MS2 run on YGaO₃ in P4mm, on the lattice of BiGaO3 finished: theoretical direct gap E_g,dir = 3.592 eV
revM06 run on Y2SnTe4 in Cm finished: theoretical direct gap E_g,dir = 2.616 eV
HSE run on ZnCl2 in R-3m finished: theoretical direct gap E_g,dir = 5.855 eV
HISS run on tricopper phosphide in Pm3̄m finished: theoretical direct gap E_g,dir = 1.600 eV, reciprocal of the direction-averaged inverse hole effective mass = 0.682 mₑ
HSE06+D3(BJ) run on SnF4 in C2/c finished: theoretical direct gap E_g,dir = 5.029 eV, reciprocal of the direction-averaged inverse hole effective mass = 1.693 mₑ
HISS run on ordered CdSnSb₁.₅P₀.₅ in C2 finished: theoretical direct gap E_g,dir = 0.619 eV
WC run on Ba2BiTaO6 in R-3 finished: theoretical direct gap E_g,dir = 2.541 eV; vs measured: Ba2BiTaO6 (R-3): band gap 3.2 eV (film, 40 nm, optical absorption)
GW (G₀W₀@r²SCAN) run on CaSO in Imm2 finished: theoretical direct gap E_g,dir = 4.133 eV